First-principles data

AgCuAlGaSe₄ in Pm, No. 6 by hybrid DFT (HSE06) => atomic volume 23.5 Å3/atom
Pt₃Pd₂Zn₄ in P3̄m1, No. 164 by PET-MAD-S 1.6 (machine-learned potential) => atomic volume 14.3 Å3/atom
CoSeS in P3m1, No. 156 by rVV10 => atomic volume 17.3 Å3/atom
hafnium titanate in I4₁md, No. 109 by r²SCAN+D3(BJ) => atomic volume 11.4 Å3/atom
SrNiAl2 in R3m by PET-OMat-S (machine-learned potential) => atomic volume 22.3 Å3/atom
Cr2Ir3Rh9Pd2 in Fmm2 by PET-OMat-S (machine-learned potential) => atomic volume 14.0 Å3/atom
SrCaMg₄Ag₈ in P4/mmm, No. 123 by MS-B86bl => atomic volume 21.1 Å3/atom
Fe₂Pt₃Ni in P4/mmm, No. 123 by DFT (r2SCAN) => atomic volume 13.6 Å3/atom
Cd2ZrScBi2 in P-4m2 by BEEF-vdW => atomic volume 26.9 Å3/atom
orthorhombic molybdenum digermanide by DFT (r2SCAN) => atomic volume 15.7 Å3/atom [experimental value: volume 15.65 Å³/atom (diffraction)]
CdZn₂STe₂ in Imm2, No. 44 by Stillinger-Weber (force field) => atomic volume 27.1 Å3/atom
scandium(III) selenide in P3̄m1, No. 164 by rev-vdW-DF2 => atomic volume 24.3 Å3/atom